First-principles data

| Formula | Space group | Case | Functional | V/N [Å3/atom] | experiment |
|---|---|---|---|---|---|
| bcc lithium | - | -0.8% biaxial strain in the (001) plane | rev-vdW-DF2 | 20.4 | unstrained Li (Im-3m): volume = 21.63 Å³/atom (293 K, diffraction) |
| α-germanium telluride | - | -2% biaxial strain in the (0001) plane | DFT-PBEsol | 25.6 | unstrained GeTe (Fm-3m): volume = 27.16 Å³/atom (diffraction) |
| K2MoO4 | Fd-3m | - | DFT-PBEsol | 17.3 | K2MoO4 (C2/m): volume = 18.21 Å³/atom (diffraction) |
| Ca-Pt compound CaPt₅ | P6/mmm | - | DFT-PBEsol | 17.8 | - |
| β-strontium bromide | Fm3̄m | - | PET-OMat-S (machine-learned potential) | 34.6 | SrBr2 (P4/n): volume = 32.22 Å³/atom (diffraction) |
| zinc-blende ZnS | F4̄3m | +1.5% uniaxial strain along [001] | DFT-PBEsol | 19.3 | unstrained ZnS (F-43m): volume = 19.84 Å³/atom (diffraction) |
| SrAlSiH | P3m1 | - | DFT-PBEsol | 18.4 | - |
| hafnium vanadium nitride HfV₂N₃ | P3̄m1 | - | SevenNet-0 (machine-learned potential) | 9.6 | - |
| delafossite AgInO2 | R-3m | +3% biaxial strain in the (0001) plane | DFT-PBE | 16.0 | unstrained AgInO2 (R-3m): volume = 14.63 Å³/atom (diffraction) |
| rock-salt SrO | Fm-3m | -3% biaxial strain in the (001) plane | DFT-PBE | 16.9 | unstrained SrO (Fm-3m): volume = 17.19 Å³/atom (298 K, diffraction) |
| platinum(II) sulfide | P4₂/mmc | - | PET-OMat-S (machine-learned potential) | 19.0 | volume = 18.36 Å³/atom (diffraction) |
| Ta-Ti-Mo compound TaTiMo | P3m1 | - | EAM (force field) | 17.1 | - |